Compound  Symmetry  Case  Functional  Remark  Result  experiment
2H-Ag  -  -  EAM (force field)  -  frequency of the lowest Γ-point optical mode (negative values denote imaginary frequencies) 64.04 cm⁻¹  -
wurtzite GaN  P63mc  -  Stillinger-Weber (force field)  -  frequency of the lowest Γ-point optical mode (negative values denote imaginary frequencies) 172.1 cm⁻¹  -
Hf₃Zr₃Al₆C₁₀  P3̄m1  -  PET-OMAD-S (machine-learned potential)  -  frequency of the lowest Γ-point optical mode (negative values denote imaginary frequencies) 49.75 cm⁻¹  -
Fe₂RuNi  P2/m  -  SevenNet-l3i5 (machine-learned potential)  -  frequency of the lowest Γ-point optical mode (negative values denote imaginary frequencies) -34.80 cm⁻¹  -
TiSiC2  P63mc  +3% biaxial strain in the (0001) plane, other dimensions held  PET-MAD-S 1.6 (machine-learned potential)  -  frequency of the lowest Γ-point optical mode (negative values denote imaginary frequencies) 126.8 cm⁻¹  -
rhombohedral AgBiSe2  R-3m  -  MACE-MPA-0 (machine-learned potential)  -  frequency of the lowest Γ-point optical mode (negative values denote imaginary frequencies) 55.79 cm⁻¹  -
Ga₇N₂P₅  R3m  -  GFN1-xTB (tight binding)  -  frequency of the lowest Γ-point optical mode (negative values denote imaginary frequencies) 39.25 cm⁻¹  -
LiY3Pd2Cd2  R-3m  -  PET-OMat-S (machine-learned potential)  -  frequency of the lowest Γ-point optical mode (negative values denote imaginary frequencies) 48.63 cm⁻¹  -
TiSn₃O₈  Immm  uniaxial [100] strain of -4.5%  rigid-ion Morse (force field)  -  frequency of the lowest Γ-point optical mode (negative values denote imaginary frequencies) 140.4 cm⁻¹  -
GeSi₁₁  C2  -  GFN1-xTB (tight binding)  -  frequency of the lowest Γ-point optical mode (negative values denote imaginary frequencies) 101.9 cm⁻¹  -
MgMnO₂  P3m1  -  rigid-ion Morse (force field)  not the ground state  frequency of the lowest Γ-point optical mode (negative values denote imaginary frequencies) 130.6 cm⁻¹  -
fluorite-type NiSi₂  -  uniaxial [001] strain of -1%  GFN1-xTB (tight binding)  -  frequency of the lowest Γ-point optical mode (negative values denote imaginary frequencies) 172.2 cm⁻¹  -
CuAl₂  I4/mmm  lattice fixed to that of RuAl₂  PET-OMat-S (machine-learned potential)  -  frequency of the lowest Γ-point optical mode (negative values denote imaginary frequencies) 188.8 cm⁻¹  -
CsSn₄As₃  P4/mmm  -  PET-MAD-S 1.6 (machine-learned potential)  doubtful: it relaxed to a cell whose proportions differ from the given one's by over 8%  frequency of the lowest Γ-point optical mode (negative values denote imaginary frequencies) -64.10 cm⁻¹  -
GeS₂  P4₂/nmc  under biaxial strain of -4.5% in the (001) plane  PBE+D3(BJ)  doubtful  frequency of the lowest Γ-point optical mode (negative values denote imaginary frequencies) 33.19 cm⁻¹  -
TiSi₂O₆  C2  -  PET-MAD-S 1.6 (machine-learned potential)  -  frequency of the lowest Γ-point optical mode (negative values denote imaginary frequencies) 81.91 cm⁻¹  -
Ti3PtSi4  Pm  -  PET-OMat-S (machine-learned potential)  -  frequency of the lowest Γ-point optical mode (negative values denote imaginary frequencies) 79.45 cm⁻¹  -
hawleyite (CdS)  -  uniaxial [111] strain of +2%  MS2  -  frequency of the lowest Γ-point optical mode (negative values denote imaginary frequencies) 227.9 cm⁻¹  -
NbMo₃  Cmmm  -  DFT (PBE)  -  frequency of the lowest Γ-point optical mode (negative values denote imaginary frequencies) 106.2 cm⁻¹  -
ordered Si₀.₅Ge₀.₅  P3m1  under biaxial strain of -1% in the (101̄0) plane  DFT (PBEsol)  -  frequency of the lowest Γ-point optical mode (negative values denote imaginary frequencies) 59.38 cm⁻¹  -
TiSiO₄  P2  -  SevenNet-l3i5+D3(BJ) (machine-learned potential)  -  frequency of the lowest Γ-point optical mode (negative values denote imaginary frequencies) 30.75 cm⁻¹  -
InBN₂  P6̄m2  -  PET-OMAD-S (machine-learned potential)  -  frequency of the lowest Γ-point optical mode (negative values denote imaginary frequencies) -688.4 cm⁻¹  -
cubic KZnF₃  -  uniaxial [001] strain of -1%  DFT (PBEsol)  -  frequency of the lowest Γ-point optical mode (negative values denote imaginary frequencies) 121.2 cm⁻¹; mean electronic dielectric constant ε∞ 2.405; direction-averaged n(0) 1.551; ne − no -0.001  unstrained KZnF3 (Pm-3m): electronic permittivity = 2.17 (single crystal, infrared reflectivity at room temperature), refractive index = 1.53 (at 589 nm)
Mo3Si  Fm-3m  on the lattice of Fe3Si  PET-OMat-S (machine-learned potential)  -  frequency of the lowest Γ-point optical mode (negative values denote imaginary frequencies) 320.0 cm⁻¹  -